Simulation summary

When Br1 Ca4 Cl3 Se2 (Cm) is calculated with GGA-PBEsol, the volume per atom is 28.0 Å³/atom. We ran r²SCAN on Cu1 Si1 (Immm) and found that its density of states N(E) averaged over approximately E_F ± 0.2 eV is 0.242 states/eV per atom and its average Fermi velocity is 8.613 10⁵ m/s. We ran optB88-vdW on β-gold monoselenide (C2/m) (uniaxially strained by +1.5% along [001]) and found that its volume per atom is 23.7 Å³/atom. Experiment gives unstrained AuSe (C2/m) a volume of 23.02 Å³/atom (diffraction). When Ga1 Mg1 Ni1 Ru1 (Pmmm) is calculated with PET-OMat-S (machine-learned potential), the frequency of the lowest Γ-point optical mode (negative values denote imaginary frequencies) is 114.7 cm⁻¹. When BaGa2Te4 (Cccm) is calculated with GGA-PBEsol, the bulk modulus B_0 is 24 GPa. We ran SCAN on Al1 Cu1 (Pmmn) (constrained to the AgAl lattice) and found that its density of states N(E) averaged over approximately E_F ± 0.4 eV is 0.320 states/eV per atom. When tetragonal CsAgCl2 is calculated with GGA-PBEsol, the frequency of the lowest Γ-point optical mode (negative values denote imaginary frequencies) is 29.21 cm⁻¹, the mean high-frequency relative permittivity is 3.365, the zero-frequency electronic refractive index (directional average) is 1.834 and the birefringence Δn (n_e − n_o) is -0.051. When Bi2 O4 Sr1 (R-3m) is calculated with LDA (remark: without LO-TO splitting), the highest-frequency Γ mode without LO–TO splitting is 668 cm⁻¹. We ran PET-OMat-S (machine-learned potential) on Hf2 Pb1 (I4/mmm) and found that its volume per atom is 22.8 Å³/atom. When Hf1 S2 Se4 Zr2 (P3m1) is calculated with rVV10, the calculated E_g is 0.31 eV. When Br1 Cl2 Cs2 Cu2 I1 (Amm2) is calculated with HSE (remark: doubtful: it includes the strain energy of another functional's geometry), the energy relative to the composition-weighted average of CsCuClBr and CsCuClI in their Cmcm forms is 4.304 meV/atom. When Fe1 Os1 Ta1 Zn1 (Imm2) is calculated with r²SCAN, the magnetic moment per atom is 0.23 μB/atom. When Cu1 Hf1 Ir2 (P4/mmm) is calculated with optPBE-vdW, the volume per atom is 15.3 Å³/atom. We ran GGA-PBEsol on Ba4 P1 Pt1 (P2/m) (-1% equibiaxial strain in (010)) (remark: without LO-TO splitting) and found that its highest-frequency Γ mode without LO–TO splitting is 212 cm⁻¹. When Ag1 In1 Pb1 S3 (Cm) is calculated with r²SCAN (remark: without LO-TO splitting), the highest-frequency Γ mode without LO–TO splitting is 305 cm⁻¹. We ran evGW@r2SCAN on KIrS2 (R3m) (+1.5% uniaxial strain along [0001]) and found that its calculated E_g is 2.30 eV. We ran r²SCAN on As1 Li1 Mg1 Pt1 (F-43m) and found that its volume per atom is 15.3 Å³/atom. When Ni2 Si2 V1 (I4/mmm) is calculated with HSE, the density of states N(E) averaged over approximately E_F ± 0.2 eV is 0.250 states/eV per atom, the spin polarisation of the electronic states near the Fermi level is -36.19 %, the c11 is 131.7 GPa, the c12 is 209.0 GPa, the c13 is 140.4 GPa and the c33 is 342.2 GPa. When Mo1 Se3 Te1 W1 (P3m1) is calculated with PBEsol+DMFT, the calculated E_g is 0.30 eV. We ran GGA-PBEsol on monocalcium aluminate (Cmcm) and found that its CBM effective mass is 0.38 mₑ. When Cu1 S1 Se1 Y1 (Cmm2) is calculated with HSE, the calculated E_g is 1.99 eV. When epsilon-dititanium nitride (P4_2/mnm) is calculated with LDA, the volume per atom is 11.8 Å³/atom. In experiments on Ti2N (P42/mnm), the volume is 12.37 Å³/atom (diffraction). We ran r²SCAN on Ag2FeVS4 (Amm2) (on the lattice of Ag2FeSnS4) and found that its magnetic moment per atom is 0.16 μB/atom. When NbPtNi4 (F-43m) is calculated with GGA-PBEsol, the ΔE_f is -0.39 eV per atom. When I6 In2 La1 Rb1 (R3) is calculated with r²SCAN, the ΔE_f is -1.39 eV per atom. When Al1 Co3 Ti2 (R-3m) (constrained to the Sc2Co3Al lattice) is calculated with GGA-PBEsol, the density of states N(E) averaged over approximately E_F ± 0.2 eV is 0.995 states/eV per atom. When Ta2RuAlN2 (P4/nmm) is calculated with GGA-PBEsol, the density of states N(E) averaged over approximately E_F ± 0.4 eV is 0.469 states/eV per atom, the polycrystalline shear modulus in the Voigt-Reuss-Hill approximation is 65.07 GPa, the Young's modulus (Voigt–Reuss–Hill average) is 177.8 GPa, the c11 is 504.1 GPa, the c12 is 195.3 GPa and the c13 is 113.3 GPa. When Al4 La1 W2 (I4/mmm) is calculated with OFR2, the volume per atom is 17.7 Å³/atom. When Mo4 Nb3 (R-3m) is calculated with GGA-PBEsol, the density of states N(E) averaged over approximately E_F ± 0.2 eV is 0.523 states/eV per atom, the polycrystalline shear modulus in the Voigt-Reuss-Hill approximation is 96.13 GPa, the Young's modulus (Voigt–Reuss–Hill average) is 254.2 GPa, the c11 is 367.0 GPa, the c12 is 165.1 GPa and the c13 is 192.3 GPa. We ran r²SCAN on lithium hexafluoroplumbate (P-31m) and found that its ΔE_f is -2.66 eV per atom. When Ge1 Ti1 V1 (P4/nmm) is calculated with r²SCAN, the product of resistivity and electron mean free path along the c direction is 19.58 10⁻¹⁶ Ω m². We ran LDA on β-AgMgSb and found that its density of states N(E) averaged over approximately E_F ± 0.4 eV is 0.344 states/eV per atom.